Compound  Symmetry  System  Method  Remark  Result  observed
YPtAlGe  Cmcm  -1.5% biaxial strain in the (001) plane  r2SCAN  -  average volume per atom 19.2 Å^3/atom  -
C₇H₅Cl₂NO₂  P1̄  on the lattice of C7H5Br2NO2  r2SCAN  -  orientationally averaged effective hole mass (harmonic average) 3.505 m_0  -
Rb₃VTe₄  I4̄3m  -  LDA  -  average volume per atom 37.2 Å^3/atom  -
Pb3CdSeTe3  Cm  -  r2SCAN  -  CBM effective mass 0.20 m_0  -
Hf2ZrVN4  Pmmm  -  r2SCAN  -  magnetic moment 0.27 μ_B/atom  -
C₆H₆N₂O₂  Pna2₁  -  HSE06+D3  -  unit-cell edge length a 13.28 Å; b lattice parameter 11.70 Å; density 1.558 g/cc; mean nearest-neighbor separation 1.135 Å; min. N–1NN distance 1.015 Å; longest N–neighbour distance in the first coordination sphere 1.350 Å  a = 13.467, b = 11.722, c = 3.737 Å (100 K, diffraction, on the paper's own axes)
Sc₂MoO₆  I4̄2m  -  PET-OMAD-S (machine-learned potential)  without LO-TO splitting  highest phonon wavenumber at q = 0 (without LO–TO splitting) 940 cm⁻¹  -
RbNa2Ag3P2  R-3m  -  PBEsol+D3  -  ΔH_f -0.26 eV/atom  -
Co₂IrNi₃Ga₂  P4̄m2  +1.5% biaxial strain in the (001) plane  PBEsol  -  DOS within ~0.2 eV of E_F 0.906 states/eV per atom; spin polarization near E_F -49.63 %; largest on-site spin moment 1.499 μ_B; strain energy per atom 3.251 meV atom⁻¹; mean biaxial stress (tension positive) 2.699 GPa  -
Al5PAs4  R-3m  +3.6% uniaxial strain along [0001]  GFN1-xTB (tight binding)  -  average volume per atom 16.8 Å^3/atom  -
VSnS2Se2  C2/m  -  LDA  -  magnetic moment 0.13 μ_B/atom  -
CrPTe₃  C2/m  -  rev-vdW-DF2  -  average volume per atom 27.0 Å^3/atom  -
Hf4ZrS10  C2/m  +1.5% shear strain between [010] and [001]  LDA  doubtful  CBM effective mass 0.58 m_0  -
Ti₃CoS₆  R3̄  -  GFN1-xTB (tight binding)  doubtful: it relaxed to a cell whose proportions differ from the given one's by over 8%  average volume per atom 16.1 Å^3/atom  -
W₂MnPtNi₂  P4mm  -0.8% biaxial strain in the (100) plane  PBEsol  -  theoretical band-gap energy 0.00 eV  -
ordered Ba₀.₂₅Ca₀.₇₅O  Pm3̄m  -  rSCAN  -  theoretical lowest direct bandgap 2.729 eV  -